First-principles data

## Ir₅TiScP₂ (space group P4/mmm)
DFT-r2SCAN results
hyperbolic window width ΔE: 0.05 eV
chroma C*: 1
perceptual lightness L*: 81
redness (a*): -1
yellowness (b*): -1
minimum principal-axis plasma energy ħω_p,min: 2.60 eV

## Na3TbCd2Pb2 (space group Fmm2)
DFT-r2SCAN results
ΔEf: -0.30 eV per atom

## chalcopyrite BeGeP₂
DFT-r2SCAN results
ΔEf: -0.34 eV per atom

## Pt₅MnAs (space group P4/mmm)
DFT-r2SCAN results
largest site-resolved magnetic moment: 4.20 μ_B
μ0M: 0.50 T
Fermi-level spin polarization magnitude: 21 %
energy gain of the FM state over the most stable alternative spin configuration: 21 meV per magnetic atom
lab value: saturation moment per atom = 0.5059 μB (tetragonal MgPt5As-type, powder, 1.8 K, field-dependent magnetisation)

## ZnHg₂F₄ (space group C2/c)
the Bethe-Salpeter equation (on r2SCAN's bands) results
S1 exciton binding energy (BSE): 0.680 eV
energy of the first non-dark singlet exciton relative to the lowest singlet: 150 meV
exciton singlet–triplet splitting: 457.7 meV

## NbTlOCl₄ (space group C2)
r2SCAN+rVV10, averaged at 300 K results
average effective mass of holes: 0.83 m₀

## Na2PtH5 (space group P4/mmm)
anisotropic Eliashberg theory in r2SCAN results
anisotropic Eliashberg Tc (r2SCAN): 4.2 K

## BaSbH (space group P2₁/m)
DFT-r2SCAN results
calculated band gap Eg: 0.00 eV

## Ga₈Pd₂Ru₆La (space group I4/mmm)
DFT-r2SCAN results
ΔEf: -0.48 eV per atom

## AlBaSi (space group P-6m2)
DFT-r2SCAN results
hyperbolic window width ΔE: 0.20 eV
chroma C*: 1
perceptual lightness L*: 67
redness (a*): -1
yellowness (b*): 1
minimum principal-axis plasma energy ħω_p,min: 2.29 eV

## Ga2SnS5 (space group Imm2)
DFT-r2SCAN results
atomic volume: 24.0 Å^3/atom

## K2PdAs2 (space group Cmcm)
r2SCAN+rVV10 results
minimum optical vibrational frequency: 46 cm^-1
maximum zone-center phonon frequency with LO-TO splitting: 291 cm^-1